First-principles data

1. Be2Cd3SSe4 (I-4m2), -3% biaxial strain in the (001) plane: DFT (r2SCAN) calculated minimum direct energy gap 1.360 eV
2. Ge5SSe2Te2 (R-3m): hybrid DFT (HSE06) calculated minimum direct energy gap 0.432 eV
3. oxygen (O) (Cmcm): HSE06+D3(BJ) calculated minimum direct energy gap 1.942 eV
4. CH4N2Se (Pmc21): PBE0 calculated minimum direct energy gap 4.767 eV
5. elemental nitrogen (N) (R-3c), at 1 GPa: GW (G₀W₀@HSE06) calculated minimum direct energy gap 13.49 eV; vs experimental value: N2 (Pa-3): optical gap = 8.5 eV (film, 6 K, VUV absorption)
6. B2Al4As5P (P3m1): GW (G₀W₀@HSE06) calculated minimum direct energy gap 1.398 eV
7. Ba3HfGeO7 (I4mm): hybrid DFT (HSE06) calculated minimum direct energy gap 4.325 eV
8. InAlS2Se (Cmc21): HSE06+D3 calculated minimum direct energy gap 2.810 eV